{"compound": "Ta2CrMn", "space_group": "P4/mmm", "method": "RPA@r²SCAN", "formation energy [eV/atom]": -0.14}
{"compound": "triclinic AgTlSnCl5F", "space_group": "No. 1", "method": "r²SCAN", "mean electronic relative permittivity": 3.186, "long-wavelength refractive index (mean over directions)": 1.785}
{"compound": "orthorhombic Au2Al", "space_group": "No. 36", "method": "PET-MAD-S 1.6 (machine-learned potential)", "volume [Å³/atom]": 17.2}
{"compound": "cubic Cs2AgPBr6", "space_group": "No. 225", "method": "r²SCAN", "formation energy [eV/atom]": -1.18}
{"compound": "tetragonal YAg2GaS4", "space_group": "No. 82", "method": "GGA-PBEsol", "bulk modulus [GPa]": 65}
{"compound": "delafossite CuFeO2", "space_group": "R-3m", "experiment": "density 5.41 g/cm³ (delafossite, natural mineral), a = 3.04, c = 17.17 Å (3-layer polytype, powder)", "method": "r²SCAN", "density [g/cm³]": 5.543, "mean distance to the nearest neighbour [Å]": 1.874, "lattice constant a [Å]": 3.023, "lattice constant c [Å]": 17.19, "mean distance from the Fe site to its 6 nearest neighbours [Å]": 2.034}
{"compound": "monoclinic PtBr2ClI", "space_group": "No. 12", "method": "rVV10", "bulk modulus [GPa]": 29}
{"compound": "hexagonal Ba4Nb2O9", "space_group": "No. 176", "method": "GGA-PBEsol", "volume [Å³/atom]": 17.3}
{"compound": "monoclinic Ca3Sn2PbSe6", "space_group": "No. 12", "method": "N12", "volume [Å³/atom]": 26.5}
{"compound": "tetragonal Fe8Co2SnSi", "space_group": "No. 139", "method": "LDA", "magnetic moment [μB/atom]": 1.66}
{"compound": "monoclinic indium digermanate", "experiment": "volume 12.73 Å³/atom (300 K, diffraction)", "method": "MACE-MPA-0 (machine-learned potential)", "volume [Å³/atom]": 13.5}
{"compound": "trigonal RbHgScF6", "space_group": "No. 149", "method": "r²SCAN", "remark": "without LO-TO splitting", "highest zone-center phonon [cm-1]": 479}
{"compound": "hexagonal Ti2InN", "space_group": "No. 194", "method": "OFR2", "formation energy [eV/atom]": -1.23}
{"compound": "monoclinic B2Al2PAs3", "space_group": "No. 8", "method": "GGA-PBEsol", "remark": "doubtful", "electron effective mass [m_e]": 0.26}
{"compound": "rhombohedral Be5STe4", "space_group": "No. 160", "method": "GGA-PBEsol", "electron effective mass [m_e]": 0.38}
{"compound": "tetragonal Ti3NbPd2", "space_group": "No. 123", "method": "HSEsol", "volume [Å³/atom]": 15.7}
{"compound": "monoclinic PtPdIn", "space_group": "No. 12", "system": "+5.4% [010]/[001] shear strain", "method": "r²SCAN", "remark": "without LO-TO splitting", "highest zone-center phonon [cm-1]": 189}
{"compound": "HfTi2MoN4", "space_group": "P3m1", "method": "GGA-PBEsol", "remark": "without LO-TO splitting", "highest zone-center phonon [cm-1]": 669}
{"compound": "monoclinic Mg2CdHgSe4", "space_group": "No. 6", "method": "LDA", "formation energy [eV/atom]": -0.66}
{"compound": "Na3AuC4N4", "space_group": "R3c", "method": "PET-OMat-S (machine-learned potential)", "remark": "without LO-TO splitting", "highest zone-center phonon [cm-1]": 2121}
{"compound": "hexagonal TaV2N3", "space_group": "No. 186", "method": "MACE-MPA-0 (machine-learned potential)", "remark": "doubtful: it relaxed to a cell whose proportions differ from the given one's by over 8%; without LO-TO splitting", "highest zone-center phonon [cm-1]": 465}
{"compound": "rhombohedral RbPt2Se3", "space_group": "No. 166", "system": "lattice parameters set to CsPt2Se3 values", "method": "r²SCANh", "theoretical band gap [eV]": 1.81}
{"compound": "pyrite-type zinc dioxide", "system": "(110) biaxial strain, ε∥ = +1%, ε⊥ = 0", "method": "r²SCAN", "remark": "without LO-TO splitting", "highest zone-center phonon [cm-1]": 872}
{"compound": "tetragonal W4MoC4", "space_group": "No. 87", "system": "lattice parameters set to Ta4MoC4 values", "method": "HSE06", "theoretical band gap [eV]": 0.00}